Computed values

We ran rVV10 on C18H12Br4 in P-1 (at 4 GPa) (remark: without LO-TO splitting) and found that its highest zone-center phonon is 3161 cm-1.
When C52H46O4 in P-1, no. 2 is calculated with r²SCAN+rVV10 (remark: doubtful: the cell isn't fully relaxed), the volume is 9.0 Å³/atom. Experiment gives it a volume of 9.51 Å³/atom (100 K, diffraction).
When Eu2SiN2O2 in P-3m1, no. 164 (under 2 GPa pressure) is calculated with HSE, the largest spin moment on one atom is 5.904 μB.
When SnGa2Y3Ge in Cm, no. 8 is calculated with PET-OMAD-S (machine-learned potential), the formation energy is -0.78 eV/atom.
When SnIn2As in P6_3/mmc, no. 194 is calculated with MACE-MPA-0 (machine-learned potential), the elastic constant C44 is 13.38 GPa, the Poisson's ratio (Hill average) is 0.387, the longitudinal speed of sound in a polycrystal is 2.954 km/s, the transverse speed of sound in a polycrystal is 1.271 km/s and the elastic Debye temperature is 143.5 K.
We ran optB88-vdW on ZnCdMg4S6 in P2/m, no. 10 (under 2 GPa pressure) and found that its hole mass (harmonic mean over directions) is 0.802 m_e.
When Ir3In4 in R-3m is calculated with HSE, the formation energy is -0.26 eV/atom.
We ran r²SCAN on Fe3YBa2O8 in P4/mmm, no. 123 ((100) in-plane biaxial strain of -1.5%) and found that its density of states within about 0.4 eV of the Fermi level is 0.187 states/eV per atom, its spin polarisation near the Fermi level is -48.49 %, its largest spin moment on one atom is 4.030 μB, its energy relative to the unstrained cell is 3.108 meV/atom and its mean in-plane stress, positive in tension is -2.915 GPa. Experiment gives unstrained Fe3YBa2O8 (P4/mmm) an ordered moment of 3.8 μB (for Fe, 10 K, neutron diffraction).
When ordered CaAl1.5Ga2.5 in P2, no. 3 is calculated with HSE (remark: doubtful: it includes the strain energy of another functional's geometry), the energy relative to the C222 order is 45.94 meV/atom.
We ran DFT-LDA on Sc2Ni9Ga in P4/mmm (+2.4% biaxial strain in the (001) plane) and found that its theoretical band gap is 0.00 eV.
When CrCa2O3I in P4/nmm, no. 129 is calculated with rVV10, the formation energy is -2.55 eV/atom.
We ran HSE06@PBE on MgZnSSe in R3m (-2% biaxial strain in the (10-10) plane) and found that its theoretical band gap is 2.98 eV.